K$_{2}$CrO$_{4}$ (potassium chromate) (Pnma) by DFT-HSE06 => calculated E$_{gap}$ 4.50 eV
LiBaP (P6$_{3}$/mmc) by DFT-HSE06 => calculated E$_{gap}$ 1.67 eV
CsGaSe$_{2}$-mC16 by DD-RSH-CAM with spin-orbit coupling => calculated E$_{gap}$ 4.53 eV
Ba$_{2}$BiNbO$_{6}$ (R$\bar{3}$) by DFT-HSE06 => calculated E$_{gap}$ 3.15 eV [expt.: Ba2BiNbO6 (double perovskite, R-3): band gap 2.8 eV (film, 300 K, UV-vis-NIR absorption)]
tetragonal NdPd2As2 (I4/mmm, no. 139) by r2SCAN+rVV10 (remark: 4f levels left out) => calculated E$_{gap}$ 0.00 eV
Sr$_{2}$PbO$_{3}$ (Immm) by DFT-HSE06 => calculated E$_{gap}$ 3.04 eV
Li$_{3}$Cu$_{2}$SbO$_{6}$ (C2/c) by DFT-r2SCAN => calculated E$_{gap}$ 0.91 eV
Cs$_{2}$SnBr$_{6}$ (cesium hexabromostannate) (P$\bar{3}$m1) by DD-r2SCANH with spin-orbit coupling => calculated E$_{gap}$ 3.61 eV